DFT results

## La₈Te in #189, +4.5% biaxial strain in the (11-20) plane, other dimensions held
DFT-PBEsol results
avg. NN distance rNN: 3.455 Å
minimum first-shell coordination distance d_min of Te: 3.267 Å
distance from Te to its farthest first-shell neighbor: 4.000 Å

## HgCd₃S₃Se in #156, on the lattice of HgZn3S3Se
GLLB-SC results
calculated bandgap: 1.68 eV

## Pd₄Al₃Pb in #146
DFT (r2SCAN) results
formation energy: -0.65 eV/atom

## ZrTaV₂Si₄ in #47
RPBE results
calculated bandgap: 0.00 eV

## AuAgHg₂ in #25
DFT (r2SCAN) results
DOS at EF: 0.316 states/eV per atom

## ScInN₂ in #10
PET-MAD-S 1.6 (machine-learned potential) results
formation energy: -1.07 eV/atom

## RbSn₂AsBr₂ in #187
PET-OMat-S (machine-learned potential) results
formation energy: -0.78 eV/atom

## B1 AlN
AM05 results
vt (polycrystal): 7.457 km s⁻¹
elastic Debye temperature θD: 1208 K
expt.: AlN (P63mc): Debye temperature = 967 K (from elastic constants, from the measured elastic constants of Gerlich); AlN (wurtzite, P63mc): transverse speed of sound = 6333 m/s, or 6.333 km/s

## Sn₄Ge₄Te₉S₃ in #1, -1.5% uniaxial strain along [100]
DFT (LDA) results
remark: doubtful: it includes the strain energy of another functional's geometry
E_strain: -2.284 meV/atom

## ZrVN2 in P4/mmm
DFT-PBEsol results
compression modulus: 255 GPa

## G-phase Nb₆Co₁₆Ge₇
DFT-PBE results
formation energy: -0.30 eV/atom

## Nb₃HfO₈ in #71
DFT (r2SCAN) results
ρ_calc: 6.730 g/cc
avg. NN distance rNN: 2.010 Å
a-axis lattice constant: 6.917 Å
lattice parameter b: 6.923 Å
unit cell dimension c: 12.06 Å

## VMo3Ge4Si4 in Imm2, +2.4% biaxial strain in the (001) plane
DFT (LDA) results
calculated bandgap: 0.00 eV

## In₄SbAs₂P in #111
PET-OMAD-S+D3(BJ) (machine-learned potential) results
lowest Γ-point phonon frequency excluding acoustic modes (imaginary reported as negative): 42.91 cm-1

## cubic BaTiO3 in Pm-3m, +1% uniaxial strain along [110]
GLLB-SC results
CBM effective mass: 0.76 m_0
expt.: BaTiO3 (P4mm): electron mass = 6.5 m_e (n-type)

## K₂WCl₆ in #225
PW91 results
electronic density of states near the Fermi level (within about 0.2 eV): 1.234 states/eV per atom

## Ca₃SrS in #221
DFT-PBE results
calculated bandgap: 0.00 eV

## ZrTi₂SnS₈, two-dimensional (2D) nanosheet, +2% biaxial strain in its plane
PET-MAD-S 1.6 (machine-learned potential) results
E_strain: 7.569 meV/atom
mean in-plane 2D stress (positive = tensile): 1.603 N/m

## In₆PAs₃Sb₂ in #156, -2.4% biaxial strain in the (0001) plane
DFT (r2SCAN) results
cell volume per atom: 23.7 Å³ per atom

## BiGaSe₂Te in #156, at 1.5 GPa
rev-vdW-DF2 results
electronic density of states near the Fermi level (within about 0.4 eV): 0.244 states/eV per atom

## calcite-type VBO₃, +0.5% biaxial strain in the (0001) plane
revPBE results
electronic density of states near the Fermi level (within about 0.2 eV): 0.420 states/eV per atom
spin polarization near EF: 100 %
max. atomic spin moment ms: 1.875 μ_B

## CdCr₂S₄ thiospinel
DFT-PBE results
net spin moment: 0.86 μB/atom
expt.: saturation moment per atom = 0.843 μB (spinel)

## TiPdS₄ in #10, on the lattice of HfPdS4
WC results
remark: doubtful
electronic density of states near the Fermi level (within about 0.2 eV): 0.227 states/eV per atom

## CdZnS2 in P3m1
GW (G0W0 from PBE) results
calculated bandgap: 2.27 eV

## Ba₂ScTaO₆ in #123
DFT-PBE results
single-crystal elastic constant C33: 237.7 GPa
single-crystal elastic constant C44: 84.95 GPa
Voigt-Reuss-Hill Poisson ratio ν_VRH: 0.236
longitudinal sound velocity vl (polycrystalline): 6.220 km s⁻¹
vt (polycrystal): 3.657 km s⁻¹
elastic Debye temperature θD: 496.9 K

## monoclinic TiO in C2/m
DFT-PBE results
a-axis lattice constant: 9.333 Å
lattice parameter b: 4.168 Å
unit cell dimension c: 5.847 Å
ρ_calc: 4.885 g/cc
avg. NN distance rNN: 2.046 Å
angle between the a and c axes of the conventional cell: 107.4 °
expt.: a = 5.862, b = 4.143, c = 9.342 Å (monoclinic vacancy-ordered Ti5O5, A12/m1 setting, X-ray powder diffraction, on the paper's own axes), density = 4.93 g/cm³ (α, monoclinic, theoretical density)

## HfZr4O10 in R-3m, at 10 GPa
DFT-PBE results
calculated bandgap: 3.43 eV

## Co₆B₂Pb₅ in #189
DFT-PBE results
formation energy: 0.15 eV/atom

## Al₂PAs in #156
GW (G0W0 from PBE) results
calculated direct band gap: 2.568 eV

## WMoS2Se2 in P-3m1, -0.5% uniaxial strain along [1-100]
DFT-PBEsol results
remark: doubtful
CBM effective mass: 0.66 m_0

## S in C2/m
DFT (LDA) results
remark: doubtful
average Fermi velocity: 5.781 10⁵ m/s

## CoRuAl₂ in #123
DFT-PBEsol results
a-axis lattice constant: 2.914 Å
unit cell dimension c: 5.793 Å
ρ_calc: 7.226 g/cc
avg. NN distance rNN: 2.505 Å
minimum first-shell coordination distance d_min of Ru: 2.545 Å
distance from Ru to its farthest first-shell neighbor: 2.545 Å